{"formula": "Li3PS4", "sg": "I-42m, no. 121", "xc": "MACE-MPA-0 (machine-learned potential)", "volume [Å³ per atom]": 20}
{"formula": "In3Ga3N2As4", "sg": "Cm", "case": "P substituting for N, 1 in 6", "xc": "r²SCAN", "lattice constant a [Å]": 6.802, "lattice constant b [Å]": 11.82, "lattice constant c [Å]": 6.774, "mean distance from the doped site to its nearest neighbour [Å]": 2.331, "change in volume per atom [%]": 2.877}
{"formula": "rhombohedral BaBiO3", "case": "substitutional Zn impurity at the Bi site (site 2 of 2), 1 in 6", "xc": "r²SCAN", "lattice constant a [Å]": 6.057, "lattice constant c [Å]": 14.84, "mean distance from the doped site to its 6 nearest neighbours [Å]": 2.134, "change in volume per atom [%]": -5.195}
{"formula": "A15 V3Sn", "sg": "Pm-3n", "case": "As substituting for Sn, 1 in 8", "xc": "DFT-LDA", "remark": "doubtful: it includes the strain energy of another functional's geometry", "substitution energy [eV]": -1.8}
{"formula": "Pd6CuGa", "sg": "P4/mmm, no. 123", "case": "neutral Pd on the Ga site, 32-atom cell, from the pure elements", "xc": "PET-OMat-S (machine-learned potential)", "formation energy [eV]": 1.6}
{"formula": "AcOCl", "sg": "P4/nmm, no. 129", "case": "(100)-oriented surface, 8.4 Å film", "xc": "optPBE-vdW", "computed smallest direct gap [eV]": 3.795}
{"formula": "MnCoPt2Ni2", "sg": "P2/m, no. 10", "xc": "SevenNet-0 (machine-learned potential)", "formation energy [eV per atom]": -0.1}
{"formula": "Cs3KTa3BiO12", "sg": "R-3m, no. 166", "xc": "r²SCAN", "density [g/cm³]": 8.145, "mean distance to the nearest neighbour [Å]": 2.202, "lattice constant a [Å]": 11.67, "lattice constant c [Å]": 7.169, "mean distance from K to its 12 nearest neighbours [Å]": 2.883, "mean distance from Cs to its 12 nearest neighbours [Å]": 2.933}
{"formula": "MgB7", "sg": "Imma, no. 74", "case": "substitutional Ge impurity at the B site (site 5 of 5), 1 in 56", "xc": "r²SCAN", "lattice constant a [Å]": 6.012, "lattice constant b [Å]": 10.55, "lattice constant c [Å]": 8.135, "mean distance from the doped site to its 6 nearest neighbours [Å]": 2.034, "change in volume per atom [%]": 2.484}
{"formula": "In3Ga5P7As", "sg": "Cm, no. 8", "case": "neutral P on the Ga site (site 2 of 5), 32-atom cell", "xc": "GGA-PBEsol", "remark": "doubtful: it relaxed to a cell whose proportions differ from the given one's by over 8%", "computed gap between filled and empty levels [eV]": 0.000}
{"formula": "InAl5P6", "sg": "C222", "case": "neutral Cu interstitial, 24-atom cell, from the pure elements", "xc": "r²SCAN", "formation energy [eV]": 2.0}
{"formula": "Mg2RuH6", "sg": "Fm-3m", "case": "(111) surface, 15.2 Å film", "xc": "GGA-PBEsol", "ionization energy [eV]": 5.3}
{"formula": "Rb4K4Ag4AsP3", "sg": "Cm", "xc": "PET-OMAD-S+D3(BJ) (machine-learned potential)", "shear modulus (Hill average) [GPa]": 15.03, "Young's modulus (Hill average) [GPa]": 38.19, "highest zone-centre vibration of the computed cell [cm⁻¹]": 310.9, "energy of mixing from RbKAgP and RbKAgAs in the P21/m structure [meV/atom]": 0.904, "Poisson's ratio (Hill average)": 0.270, "longitudinal speed of sound in a polycrystal [km/s]": 3.362}
{"formula": "AgCu7", "sg": "P4/mmm, no. 123", "xc": "EAM (force field)", "volume [Å³ per atom]": 13}
{"formula": "Pt2PdNi4", "sg": "R3m", "case": "(11-20) surface, 5.3 Å film", "xc": "r²SCAN", "magnetic moment [μB per atom]": 0.7}
{"formula": "Mo2SSeTe2", "sg": "Pm, no. 6", "case": "neutral S on the Mo site (next to 1 S, 1 Se and 4 Te), 36-atom cell", "xc": "HSE", "computed gap between filled and empty levels [eV]": 0.446, "net spin moment of the cell [μB]": 0.000, "largest spin moment on one atom [μB]": 0.279}
{"formula": "CV2", "sg": "P-3m1, no. 164", "case": "substitutional Ir impurity at the vanadium site, 1 in 18", "xc": "HSE", "substitution energy [eV]": 1.1}
{"formula": "SrAg4Zn", "sg": "P3m1, no. 156", "case": "substitutional Ca impurity at the Sr site, 1 in 9", "xc": "GGA-PBEsol", "density of states within about 0.4 eV of the Fermi level [states/eV per atom]": 0.402}
{"formula": "Hf2SnSe6", "case": "neutral Se on the Sn site in a sheet, 36-atom cell", "xc": "HSE", "ionization energy [eV]": 6.5}
{"formula": "CuSn2", "sg": "Fm-3m, no. 225", "case": "(111)-oriented surface, 7.4 Å film", "xc": "DFT-LDA", "remark": "doubtful: it includes the strain energy of another functional's geometry", "surface energy [J/m²]": 0.6}
{"formula": "CoPS", "sg": "P2_1/c, no. 14", "case": "(010)-oriented surface, 13.4 Å film", "xc": "HSE", "computed smallest direct gap [eV]": 1.003}
{"formula": "trigonal BaSi2", "sg": "P-3m1, no. 164", "measured": "volume 25.20 Å³/atom (diffraction)", "xc": "PET-MAD-S 1.6 (machine-learned potential)", "volume [Å³ per atom]": 25}
{"formula": "Mg3Pt12Bi", "sg": "P4/mmm", "case": "Ni substituting for Pt (site 3 of 5), 1 in 24", "xc": "r²SCAN", "remark": "doubtful", "net spin moment of the cell [μB]": 1.835}
{"formula": "MgAcReO6", "sg": "P312, no. 149", "case": "(11-20)-oriented surface, 10.5 Å film", "xc": "revTPSS", "electron affinity [eV]": 5.2}
{"formula": "CsAuSe3", "sg": "C2/c, no. 15", "case": "(001)-oriented surface, 10.6 Å film", "xc": "BLYP", "remark": "doubtful: it includes the strain energy of another functional's geometry", "surface energy [J/m²]": 0.1}
{"formula": "Sc3PdGa2", "sg": "P4/mmm, no. 123", "case": "(101)-oriented surface, 12.6 Å film", "xc": "r²SCAN", "work function [eV]": 3.4}
{"formula": "FeBi2F8", "sg": "C2/m, no. 12", "case": "(010)-oriented surface, 11.0 Å film", "xc": "HSE", "ionization energy [eV]": 5.8}
{"formula": "AuCu3-type UPb3", "sg": "Pm-3m", "case": "neutral U vacancy, 32-atom cell", "xc": "GGA-PBEsol", "remark": "not the ground state", "mean outward shift of the defect site's first shell of neighbours [Å]": -0.061, "largest shift of a host atom [Å]": 0.061}
{"formula": "Li3AgF4", "sg": "Pm-3m, no. 221", "xc": "GGA-PBEsol", "volume [Å³ per atom]": 11}
{"formula": "rocksalt TiC", "case": "substitutional Mg impurity at the Ti site, 1 in 27", "xc": "r²SCAN", "density of states within about 0.4 eV of the Fermi level [states/eV per atom]": 0.181}
{"formula": "Pb2Sn2S3Se", "sg": "P4mm, no. 99", "case": "(110)-oriented surface, 14.7 Å film", "xc": "SCAN", "ionization energy [eV]": 4.2}
{"formula": "Li9SbAs2", "sg": "Immm, no. 71", "xc": "GGA-PBEsol", "remark": "doubtful", "static dielectric constant": 22}